Crystal; Symmetry; System; measured; Theory; Remark; Result
InAu2Sb; Pmmm; -; -; SevenNet-l3i5 (machine-learned potential); -; "Voigt–Reuss–Hill shear modulus 10.16 GPa; aggregate Young's modulus Y (VRH) 29.15 GPa; second-order elastic constant C11 87.87 GPa; second-order elastic constant C12 77.91 GPa; second-order elastic constant C13 57.54 GPa; second-order elastic constant C33 101.9 GPa"
Ta2NbCN2; Pm; -; -; GGA-PBEsol; -; θD from the mean sound velocity 557.3 K
GeSiCSn; P3m1; at 5 GPa; -; MACE-MPA-0 (machine-learned potential); -; atomic volume 17.9 A^3/atom
Na2SrPbCl6 (sodium strontium lead chloride); R3; +2.25% shear, axes [11-20] and [1-100]; -; GGA-PBEsol; -; "E(ε) − E(0) 0.317 meV/atom; shear stress component 0.161 GPa"
Ti4CN3; I4/mmm; -; -; PET-OMat-S (machine-learned potential); -; frequency of the lowest Γ-point optical mode (negative values denote imaginary frequencies) 206.1 cm-1
Zr-Cd-Ga compound Zr4CdGa; I422; -; -; HSE; -; formation energy from the elements -0.20 eV atom⁻¹
Sr-Pd-Al compound SrPd2Al3; P6/mmm; -; -; r²SCAN; -; atomic volume 18.8 A^3/atom
TiRh2Al3; P4/mmm; -; -; HSE; -; "D(E) averaged from about 0.2 eV below to about 0.2 eV above EF 0.291 states/eV per atom; Voigt–Reuss–Hill shear modulus 95.75 GPa; aggregate Young's modulus Y (VRH) 241.6 GPa; second-order elastic constant C11 312.1 GPa; second-order elastic constant C12 85.57 GPa; second-order elastic constant C13 131.3 GPa"
ordered Hf0.5Zr0.25Ti0.25S2; Pm; -; -; CAM-B3LYP; doubtful: it includes the strain energy of another functional's geometry; mixing energy relative to HfZrS4 and HfTiS4 in the P2/m structure 7.422 meV/atom
MgZn2In2O6 (magnesium zinc indium oxide); R3m; -; -; GGA-PBEsol; doubtful; "orientationally averaged electronic relative permittivity εr,∞ 4.691; zero-frequency electronic refractive index (directional average) 2.166"
ordered Ba0.5Sr0.25Ca0.25; Pmmm; -; -; DFT-LDA; without LO-TO splitting; highest optical phonon frequency at Γ 131 cm-1
Mg6AlGe; P4/mmm; -; -; r²SCAN; -; formation energy from the elements -0.04 eV atom⁻¹
CdBe3SeTe3; Amm2; -; -; mBEEF; -; conduction-band effective mass 0.21 m0
ordered K1.5Na0.5Se2O5; Pm; -; -; SG4; -; calculated Eg (direct) 1.958 eV
elemental silicon (Si); C2/m; +2% uniaxial deformation along [100]; unstrained Si (Fd-3m): volume = 20.02 Å³/atom (300 K, diffraction); PET-OMat-S (machine-learned potential); -; atomic volume 21.5 A^3/atom
Fe-Mn-Ni compound Fe2Mn3Ni; C2/m; at the lattice parameters of Fe2Pd3Ni; -; SOGGA11; -; "D(E) averaged from about 0.2 eV below to about 0.2 eV above EF 1.824 states/eV per atom; spin polarisation of the electronic states near the Fermi level -16.72 %; maximum spin magnetic moment on a single atom 3.248 μB"